formula & symmetry & method & computed band gap [eV] & lab value \\
\hline
ZnGa2GeN4 & I-42m & HSE06 & 3.0 & ZnGa2GeN4 (alloy, P63mc): band gap 3.02 eV \\